Simulation summary

Task: estimate the DFT-HSE06 result for AgAlInLa [F-43m, no. 216].
Answer: calculated band gap 0.0 eV

Task: estimate the BEEF-vdW result for CuAu-type CuInS2 (ε_biax = -0.5% in the (001) plane).
Answer: calculated band gap 0.0 eV
Measurements on unstrained CuInS2 (chalcopyrite, I-42d) find a band gap of 1.55 eV.

Task: estimate the PBEsol+D3 result for Al2As3Ga [P3m1, no. 156] (ε_biax = +2.4% in the (11-20) plane).
Answer: calculated band gap 0.8 eV

Task: estimate the DFT-HSE06 result for ordered InAs0.25P0.75 [Cm, no. 8] (lattice fixed to that of In4SbP3).
Answer: calculated band gap 0.8 eV

Task: estimate the DFT-HSE06 result for Cl4Cs2Yb [I4/mmm, no. 139] (at a pressure of 3 GPa).
Answer: calculated band gap 3.0 eV

Task: estimate the DFT-PBEsol result for AgBC4N4 [P-43m] (+0.75% uniaxial strain along [111]).
Answer: calculated band gap 4.2 eV

Task: estimate the SCAN+rVV10 result for Nb3Sn2V [Amm2, no. 38] (lattice fixed to that of HfNb3Sn2).
Answer: calculated band gap 0.0 eV

Task: estimate the HSE12s result for TaZrCGe [P-6m2] (on the lattice of HfZrCGe).
Answer: calculated band gap 0.0 eV

Q: What does DFT-HSE06 give for CoPtTaZn [I-4m2, no. 119]?
A: The calculated band gap is 0.0 eV.

Q: What does DFT-PBEsol give for B2GaP2Sb [P3m1, no. 156] (remark: doubtful: the gap is so narrow that the bands may be crossed or inverted)?
A: The calculated band gap is 0.1 eV.

Task: estimate the HSE06+D3(BJ) result for 2H-S2Ta [P63/mmc, no. 194] (+3% uniaxial strain parallel to [1-100]).
Answer: calculated band gap 0.0 eV

Q: What does SCAN0 give for half-Heusler AsCoZr (ε_biax = -1.2% in the (001) plane)?
A: The calculated band gap is 2.8 eV.

Task: estimate the HISS result for BaRaPdO3 [C2/c].
Answer: calculated band gap 2.6 eV

Q: What does HSE12s give for chalcopyrite As2SnZn?
A: The calculated band gap is 0.8 eV.
As measured, it has a band gap of 0.59 eV (single crystal).

Q: What does DFT-PBEsol give for H4Lu2S2Sr [I4/mmm, no. 139] (+0.5% uniaxial strain parallel to [100]) (remark: doubtful: the gap is so narrow that the bands may be crossed or inverted)?
A: The calculated band gap is 0.1 eV.

Q: What does DFT-HSE06 give for LuNbS4 [I41/a, no. 88]?
A: The calculated band gap is 1.4 eV.